First-principles data

Task: estimate the r²SCAN+U result for Ac2MnFeO6 [C2/m, #12].
Answer: net magnetization 0.00 Bohr magnetons per atom

Q: What does rev-vdW-DF2 give for (Br2O)(Cl2O) [Imma, #74]?
A: The calculated minimum direct band gap is 0.22 eV.

Task: estimate the r²SCAN result for RbMgMnSb2 [I-4m2, #119].
Answer: formation enthalpy -0.49 eV per atom

Q: What does GGA-PBE give for TbRu2Ge2 [I4/mmm, #139]?
A: The formation enthalpy is -0.63 eV per atom.

Task: estimate the r²SCAN+rVV10 result for CsBaCl3 [Pnma].
Answer: net magnetization 0.00 Bohr magnetons per atom

Q: What does HSE give for Na4P2S6 [C2/m, #12]?
A: The calculated minimum direct band gap is 4.20 eV.

Q: What does r²SCAN give for TiVN2 [R-3m, #166] (no spin)?
A: The calculated density is 5.83 g/cm^3, the cohesive energy is 6.29 eV per atom and the density of states at the Fermi level is 0.539 per eV per atom.

Task: estimate the r²SCAN+U result for FeAsO4 [Cmcm].
Answer: formation enthalpy -1.54 eV per atom
In the lab, FeAsO4 (P21/c) shows a formation enthalpy of -899 kJ/mol, or -1.553 eV/atom (298.15 K, calorimetry).

Q: What does HSE give for Cu2SnS3 [C222, #21]?
A: The calculated minimum direct band gap is 0.59 eV.

Task: estimate the r²SCAN+rVV10 result for CsLuO2 [P4/nmm].
Answer: net magnetization 0.00 Bohr magnetons per atom

Task: estimate the r²SCAN result for Cu8In2S9 [P-3m1, #164].
Answer: calculated density 4.77 g/cm^3, decomposition energy ΔE_d (compound minus competing phases) 49 meV/atom, cohesive energy 3.68 eV per atom and density of states at the Fermi level 0.52 per eV per atom

Task: estimate the r²SCAN+U result for LiV2O5 [Pmn21].
Answer: calculated VBM–CBM gap 1.34 eV

Q: What does r²SCAN+rVV10 give for LaY3P4 [Cmmm]?
A: The volume per atom is 24.0 Å^3/atom.

Q: What does GGA-PBE give for Heusler Ru2MnSi?
A: The calculated VBM–CBM gap is 0.00 eV.

Q: What does HSE give for LiCoAsO4 [P21/c, #14]?
A: The formation enthalpy is -1.65 eV per atom.

Task: estimate the HSE result for K5CuO2I2 [Pbam, #55].
Answer: calculated VBM–CBM gap 2.88 eV